DFT (r2SCAN) gives ordered Ge<sub>0.5</sub>Si<sub>0.5</sub>O<sub>2</sub> (#65) (remark: without LO-TO splitting) a maximum zone-center phonon frequency (no LO-TO splitting) of 906 1/cm.

DFT (LDA) predicts that brucite MgH2O2 (P-3m1) (+6.75% shear strain between [0001] and [1-100]) (remark: without LO-TO splitting) has a maximum zone-center phonon frequency (no LO-TO splitting) of 3657 1/cm. In experiments on unstrained MgH2O2 (layered 1T brucite type, P-3m1), the highest zone-centre phonon is 3650 cm⁻¹ (Raman spectroscopy).

PET-OMat-S (machine-learned potential) predicts that TaAlAs (#5) has a cell volume per atom of 16.4 Å³/atom.

rev-vdW-DF2 gives ordered Sn<sub>0.2</sub>Ge<sub>0.8</sub>S<sub>0.6</sub>Te<sub>0.4</sub> (#160) (-3% uniaxial deformation along [1-100]) a cell volume per atom of 23.9 Å³/atom.

MACE-MPA-0 (machine-learned potential) predicts that stishovite (SiO2) (P42/mnm) (-1.2% uniaxial strain along [110]) has an energy relative to the unstrained structure of 1.949 meV atom⁻¹ and an axial stress under uniaxial loading (tensile positive) of -6.506 GPa.

DFT (PBEsol) predicts that NbTi<sub>3</sub>Si<sub>2</sub>Ge<sub>2</sub> (#25) (+1.6% equibiaxial strain in (001), other strain components zero) has an electronic DOS in a window of about ±0.2 eV centered on the Fermi energy of 0.519 states/eV per atom, an energy relative to the unstrained structure of 8.495 meV atom⁻¹ and an average of the two in-plane principal stresses (tension taken as positive) of 5.585 GPa.

MEAM (force field) gives MnCoNi<sub>2</sub> (#12) (remark: without LO-TO splitting) a maximum zone-center phonon frequency (no LO-TO splitting) of 282 1/cm.

WC predicts that half-Heusler ZrCoAs has a calculated energy band gap of 1.20 eV.

DFT (LDA) gives ordered Mg<sub>0.5</sub>Cd<sub>0.5</sub>Sc<sub>2</sub>Al (#166) a calculated energy band gap of 0.00 eV.

DFT (LDA) predicts that ordered RbTa<sub>0.5</sub>Nb<sub>0.5</sub>O<sub>3</sub> (#6) (same cell size and shape as K<sub>2</sub>TaNbO<sub>6</sub>) has a conduction-band effective mass of 0.42 m₀.

DFT (PBEsol) gives AuHg (P63/mmc) a c<sub>44</sub> of 24.44 GPa.

DFT (r2SCAN) gives ordered Zr<sub>0.5</sub>Ti<sub>0.5</sub>Cl<sub>4</sub> (#3) (+1.5% equibiaxial strain in (001), other strain components zero) (remark: doubtful) a hole effective mass m<sub>h</sub>* harmonically averaged over directions of 2.023 m₀.

DFT (PBEsol) predicts that ordered CdS<sub>0.5</sub>Se<sub>0.5</sub> (#156) ((0001) biaxial strain, ε = +0.5%) has a lattice strain perpendicular to the (0001) planes of -0.452 %.

PBE+D3(BJ) gives Sc2Bi2S3 (R-3m) a mass per unit volume of 5.905 g cm⁻³, an average nearest-neighbor distance ⟨d<sub>NN</sub>⟩ of 2.643 Å, a length of lattice vector a of 3.579 Å, a c of 45.94 Å and a mean distance between the S site and its first-shell neighbors of 2.674 Å.

AM05 gives Cu2Sb (P4/nmm) a cell volume per atom of 15.7 Å³/atom. When it is measured, the volume is 16.28 Å³/atom (diffraction).

DFT (PBE) predicts that LaBi<sub>2</sub>O<sub>4</sub>Cl (#123) (same cell size and shape as YBi<sub>2</sub>O<sub>4</sub>Cl) has a calculated energy band gap of 1.37 eV. In experiments on unstrained LaBi2O4Cl (P21/c), the band gap is 2.79 eV (powder, optical absorption edge).

DFT (PBEsol) predicts that SrAg<sub>2</sub>Si<sub>2</sub> (#139) has a length of lattice vector a of 4.340 Å, a c of 10.37 Å, a mass per unit volume of 6.112 g cm⁻³, an average nearest-neighbor distance ⟨d<sub>NN</sub>⟩ of 2.629 Å, a minimum first-shell distance around Sr of 3.284 Å and a maximum first-shell Sr–neighbour separation r<sub>max</sub> of 3.381 Å. As measured, it has a = 4.38, c = 10.48 Å and a density of 5.94 g/cm³ (ThCr2Si2 type, X-ray density, X-ray diffraction).

rev-vdW-DF2 predicts that Cu<sub>2</sub>ZnSnO<sub>4</sub> (#99) has a mass per unit volume of 5.375 g cm⁻³, an average nearest-neighbor distance ⟨d<sub>NN</sub>⟩ of 2.001 Å, a length of lattice vector a of 3.867 Å, a c of 7.752 Å and an average distance from the Zn site to its 4 nearest neighbors of 1.978 Å.

CHGNet 0.3.0 (machine-learned potential) gives Li4CoZnIn2 (R3m) (+1.6% biaxial strain in the (10-10) plane, other dimensions held) an energy relative to the unstrained structure of 2.679 meV atom⁻¹ and an average of the two in-plane principal stresses (tension taken as positive) of 1.593 GPa.

HSE06@PBE gives InGaAl2N4 (Pm) (+3% shear strain between [001] and [010]) a calculated energy band gap of 2.72 eV.

DFT (PBEsol) predicts that MoReTe<sub>4</sub> (#8) has an electronic DOS in a window of about ±0.2 eV centered on the Fermi energy of 0.417 states/eV per atom.

rSCAN gives B2 NiMn an electronic DOS in a window of about ±0.2 eV centered on the Fermi energy of 0.533 states/eV per atom, a spin polarization ratio near the Fermi energy of -40.60 % and a maximum atom-resolved spin moment of 3.833 Bohr magnetons.

r2SCAN+D3(BJ) gives MgCd<sub>2</sub>SnO<sub>4</sub> (#38) (+1% uniaxial deformation along [010]) a conduction-band effective mass of 0.39 m₀.

PBE+D3(BJ) gives SnZrNb<sub>2</sub>S<sub>8</sub> (#156) a length of lattice vector a of 3.494 Å, a c of 22.95 Å, a mass per unit volume of 4.463 g cm⁻³, an average nearest-neighbor distance ⟨d<sub>NN</sub>⟩ of 2.517 Å, a minimum first-shell distance around Zr of 2.529 Å and a maximum first-shell Zr–neighbour separation r<sub>max</sub> of 2.531 Å.

DFT (PBEsol) gives VHfCN (#160) (+1% uniaxial deformation along [1-100]) a cell volume per atom of 10.3 Å³/atom.

DFT (PBEsol) predicts that Ni (#225) (spin-paired calculation) (remark: doubtful) has an electronic DOS in a window of about ±0.4 eV centered on the Fermi energy of 2.110 states/eV per atom.

DFT (PBE) predicts that BaPbO3 (Imma) (-1% uniaxial strain along [100]) has a calculated energy band gap of 0.21 eV.

DFT (PBEsol) predicts that Hf<sub>4</sub>ZrCN<sub>4</sub> (#160) (+2.4% uniaxial deformation along [1-100]) has a calculated energy band gap of 0.00 eV.

DFT (PBE) gives Al2PAs (R3m) (-3% biaxial strain in the (0001) plane) a length of lattice vector a of 3.853 Å, a c of 39.54 Å, a mass per unit volume of 3.132 g cm⁻³, an average nearest-neighbor distance ⟨d<sub>NN</sub>⟩ of 2.386 Å, a minimum first-shell distance around P of 2.368 Å and a maximum first-shell P–neighbour separation r<sub>max</sub> of 2.383 Å.

DFT (PBEsol) predicts that In<sub>2</sub>GaP<sub>3</sub> (#119) has a length of lattice vector a of 4.046 Å, a c of 17.26 Å, a mass per unit volume of 4.612 g cm⁻³, an average nearest-neighbor distance ⟨d<sub>NN</sub>⟩ of 2.460 Å, a minimum first-shell distance around In of 2.524 Å and a maximum first-shell In–neighbour separation r<sub>max</sub> of 2.531 Å.

DFT (PBE) gives MgSc<sub>2</sub>S<sub>4</sub> thiospinel a hole effective mass m<sub>h</sub>* harmonically averaged over directions of 0.562 m₀.

MACE-MPA-0 (machine-learned potential) gives NdNaOS (#129) a formation enthalpy of -2.25 eV per atom.